an AlB₂N₂P(100) slab (#119) (slab thickness = 8.9 Å) was studied in PBEsol, where its valence band maximum below the vacuum level equals 4.27 eV. Within BEEF-vdW, a sheet of WMoS4 (Cmm2) (1 layer) is found to have a valence band maximum below the vacuum level of 6.14 eV. Within HISS, a MgCdS₂(100) slab (#115) (slab thickness = 10.2 Å) is found to have a valence band maximum below the vacuum level of 7.04 eV. Within PBEsol, the (100) surface of YSc4N5 (I4/m) (7.2 Å film) is found to have a valence band maximum below the vacuum level of 3.53 eV. Within r2SCAN, a Cs₂AuCdO(010) slab (#11) (slab thickness = 9.7 Å) is found to have a valence band maximum below the vacuum level of 2.47 eV. a LaSO(110) slab (#64) (slab thickness = 10.7 Å) was studied in r2SCAN, where its valence band maximum below the vacuum level equals 3.81 eV. Within HSE06, a europium hydride bromide(100) slab (#129) (slab thickness = 8.1 Å) is found to have a valence band maximum below the vacuum level of 3.86 eV. The (100) surface of Sr2TiPtO6 (I4/m) (5.5 Å film) was studied in PBEsol, where its valence band maximum below the vacuum level equals 4.69 eV. a sodium tetrathiotantalate(100) slab (#121) (slab thickness = 15.4 Å) was studied in WC, where its valence band maximum below the vacuum level equals 5.30 eV. Within optPBE-vdW, a 2D sheet of Hf₅S₅Se₃Te₂ (#8) (number of layers: 2) (remark: doubtful) is found to have a valence band maximum below the vacuum level of 5.24 eV. Within r2SCAN, the (10-10) surface of Li3LaAs2 (P-3m1) (14.9 Å film) is found to have a valence band maximum below the vacuum level of 4.09 eV. A 2D sheet of AsP was studied in HSE06, where its valence band maximum below the vacuum level equals 6.29 eV. Within TM, a stannite Cu₂CdSiTe₄(100) slab (slab thickness = 15.2 Å) is found to have a valence band maximum below the vacuum level of 5.26 eV. a Ti₃Pt₂NiGe₃(11-20) slab (#156) (slab thickness = 4.1 Å) was studied in HSE06, where its valence band maximum below the vacuum level equals 4.43 eV. The (100) surface of Hg3Zn2Te5 (Imm2) (8.9 Å film) was studied in HSE06, where its valence band maximum below the vacuum level equals 5.49 eV. a NaPbIrH₆(110) slab (#216) (slab thickness = 10.4 Å) was studied in r2SCAN, where its valence band maximum below the vacuum level equals 5.04 eV. a Ba₃GeO(001) slab (#62) (slab thickness = 14.9 Å) was studied in HSE06, where its valence band maximum below the vacuum level equals 1.74 eV. Within r2SCAN+D3(BJ)-ATM+SOC, a CdHgS₂(100) slab (#33) (slab thickness = 14.3 Å) is found to have a valence band maximum below the vacuum level of 5.91 eV. a Cs₃Cl₂Br(11-20) slab (#164) (slab thickness = 9.9 Å) was studied in HSE06@PBE, where its valence band maximum below the vacuum level equals 6.12 eV. Within N12, a 2D sheet of zirconium disulfide (#166) (1-layer) is found to have a valence band maximum below the vacuum level of 6.36 eV. In experiments on ZrS2 (P-3m1), the ionisation energy is 6.9 eV (single crystal, (001) face, photoemission threshold). a MgZn₂Se₃(100) slab (#119) (slab thickness = 6.1 Å) was studied in vdW-DF3-opt1, where its valence band maximum below the vacuum level equals 5.88 eV. The (001) surface of Mo2RuTe4 (P-1) (14.1 Å film) was studied in PBEsol, where its valence band maximum below the vacuum level equals 4.73 eV. A 2D sheet of SnGeTe₂ (#26) (number of layers: 3) was studied in MGGAC (remark: doubtful), where its valence band maximum below the vacuum level equals 4.03 eV. A sheet of orthorhombic PdS2 (Pbca) (2 layers) was studied in rev-vdW-DF2, where its valence band maximum below the vacuum level equals 5.37 eV. Within PBEsol, a Zn₂SeTe(110) slab (#122) (slab thickness = 14.5 Å) is found to have a valence band maximum below the vacuum level of 5.38 eV. A sheet of As2O3 (C2) (3 layers) was studied in r2SCAN+rVV10, where its valence band maximum below the vacuum level equals 6.13 eV. a MgZrN₂(110) slab (#141) (slab thickness = 11.0 Å) was studied in PBEsol, where its valence band maximum below the vacuum level equals 3.94 eV. The (10-11) surface of Hf2CN4 (P-3m1) (14.2 Å film) was studied in rMS-RPBEl, where its valence band maximum below the vacuum level equals 5.41 eV. Within PBEsol, the (010) surface of Li3TaO4 (C2/m) (4.6 Å film) is found to have a valence band maximum below the vacuum level of 5.85 eV. Within PBEsol, an Ag₂GeS₃(010) slab (#14) (slab thickness = 9.7 Å) is found to have a valence band maximum below the vacuum level of 5.75 eV. Within HSE06, an Y₂CF₂(11-20) slab (#164) (slab thickness = 9.1 Å) is found to have a valence band maximum below the vacuum level of 3.22 eV. Within optPBE-vdW, a double perovskite LiLa₂SbO₆(010) slab (slab thickness = 8.6 Å) is found to have a valence band maximum below the vacuum level of 5.76 eV.